compound & space group & case & functional & remark & result & experiment \\
\hline
tetragonal Ni$_{2}$WCu & P4/mmm & - & rMS-RPBEl & - & near-Fermi-level density of states (DOS, window half-width ≈ 0.2 eV) 0.561 states/eV per atom; average Fermi velocity 4.251 10⁵ m/s & - \\
rhombohedral BaCuZnIn & R3m & - & vdW-DF3-opt2 & - & near-Fermi-level density of states (DOS, window half-width ≈ 0.2 eV) 0.689 states/eV per atom; average Fermi velocity 4.247 10⁵ m/s & - \\
L21 MnPd$_{2}$In & - & under 10 GPa pressure & rVV10+SOC & - & near-Fermi-level density of states (DOS, window half-width ≈ 0.2 eV) 0.485 states/eV per atom; largest local spin magnetic moment μ$_{spin}$ 3.710 μ_B; highest atom-resolved orbital moment m$_{L}$ in absolute value 0.014 μ_B & MnPd2In (Fm-3m) at ambient pressure: ordered moment = 4.3 μB (powder, for Mn, neutron diffraction) \\
tetragonal Ir$_{2}$CoAl$_{3}$ & P4/mmm & - & optB88-vdW & - & near-Fermi-level density of states (DOS, window half-width ≈ 0.2 eV) 0.279 states/eV per atom; spin polarization P close to the Fermi level 8.32 %; largest local spin magnetic moment μ$_{spin}$ 0.346 μ_B & - \\
rhombohedral Cu$_{3}$Pd & R-3m & - & PBEsol & - & near-Fermi-level density of states (DOS, window half-width ≈ 0.2 eV) 0.359 states/eV per atom; average Fermi velocity 7.927 10⁵ m/s & - \\
orthorhombic Ru$_{7}$Rh & Cmm2 & - & PBEsol & - & near-Fermi-level density of states (DOS, window half-width ≈ 0.2 eV) 0.815 states/eV per atom & - \\
L12 TiCo$_{3}$ & - & (110)-plane biaxial strain: -1.2% & LDA & doubtful: the cells may be in different spin or electronic states, so their differences needn't come from the stated change & near-Fermi-level density of states (DOS, window half-width ≈ 0.2 eV) 1.452 states/eV per atom; average Fermi velocity 2.286 10⁵ m/s; spin polarization P close to the Fermi level -14.88 % & - \\
Al3N2P & P3m1 & - & BEEF-vdW & - & near-Fermi-level density of states (DOS, window half-width ≈ 0.2 eV) 0.088 states/eV per atom; modulus of rigidity (Hill average) 68.47 GPa; polycrystalline Young's modulus (Hill) 173.7 GPa; elastic stiffness c11 213.1 GPa; elastic stiffness c12 59.66 GPa; elastic stiffness c13 71.21 GPa & - \\